First-principles data

Task: estimate the HSE06 result for enargite-type Cu3PS4.
Answer: calculated Eg^dir 2.312 eV

Task: estimate the PBE0@PBE result for Ca2H3PO6 (P-62m) (+2.4% uniaxial deformation along [0001]).
Answer: calculated Eg^dir 4.238 eV

Task: estimate the HSE06@PBE result for Ca4SbBiO (I4mm).
Answer: calculated Eg^dir 2.030 eV

Task: estimate the PBE0 result for HfTi3O8 (Cm).
Answer: calculated Eg^dir 4.918 eV

Task: estimate the rSCAN result for SnGeS3Se (P1) (+3% isotropic strain within the (001) plane).
Answer: calculated Eg^dir 2.366 eV

Task: estimate the HSE06 result for W2S3Se (Pmm2).
Answer: calculated Eg^dir 1.772 eV

Q: What does HSE06@PBE give for In3GaO6 (R3) (+1.6% isotropic strain within the (10-10) plane)?
A: The calculated Eg^dir is 2.789 eV.

Q: What does PBE give for CdSeO4 (Cmcm) (on the lattice of MgSeO4)?
A: The calculated Eg^dir is 2.557 eV.

Q: What does HSE06 give for TiO2 (P3221) (+1.6% uniaxial deformation along [1-100])?
A: The calculated Eg^dir is 5.115 eV.
In the lab, unstrained TiO2 (anatase, I41/amd) shows a smallest direct gap of 3.98 eV (experiment quoted from earlier work).

Task: estimate the PBE result for an isolated sheet of HfSTe.
Answer: calculated Eg^dir 0.694 eV

Task: estimate the PBE result for InGaAl2O6 (Cm) (-1% uniaxial deformation along [100]).
Answer: calculated Eg^dir 2.391 eV

Q: What does PBEsol give for SnGe5N8 (I-4)?
A: The calculated Eg^dir is 1.433 eV.